Calculated properties

| compound | space group | system | expt. | functional | remark | result |
|---|---|---|---|---|---|---|
| B$_{2}$CSe | I$\bar{4}$2d | lattice fixed to that of B$_{2}$CS | - | HSE06 | - | computed VBM–CBM gap 1.5 eV |
| gallium aluminum antimonide (GaAl$_{4}$Sb$_{5}$) | Cm | - | Al0.8Ga0.2Sb (alloy, F-43m): band gap 1.49 eV (300 K, cast ingot, p-type 8.6e17 to 2.8e18 cm-3, optical) | HSE06 | - | computed VBM–CBM gap 1.6 eV |
| AsB$_{2}$Sb | P$\bar{4}$m2 | - | - | r2SCAN | - | cell volume per atom 16 Å³/atom |
| RuNiCuGa intermetallic | F$\bar{4}$3m | - | - | HISS | - | elastic constant C$_{44}$ 127.3 GPa; VRH Poisson's ratio 0.325 |
| magnesium nickel nitride (Mg$_{2}$NiN$_{2}$) | C2/m | under biaxial strain of -1.5% in the (001) plane | - | MS-B86bl | - | density of states within about 0.2 eV of the Fermi energy 0.150 states/eV per atom |
| HP1-SiS2 | P21/c | at 4 GPa | SiS2 (I-42d) at ambient pressure: volume 21.34 Å³/atom (diffraction) | HSE06+D3 | - | cell volume per atom 20 Å³/atom |
| B2NP | P-4m2 | +2.4% biaxial strain in the (001) plane, other dimensions held | - | HSE06@PBE | - | computed smallest valence-to-conduction band gap at the same k-point 1.352 eV |
| MgTi$_{5}$ intermetallic | P$\bar{6}$m2 | external pressure of 10 GPa | - | MACE-MPA-0 (machine-learned potential) | without LO-TO splitting | highest phonon wavenumber at q = 0 (without LO–TO splitting) 270 cm-1 |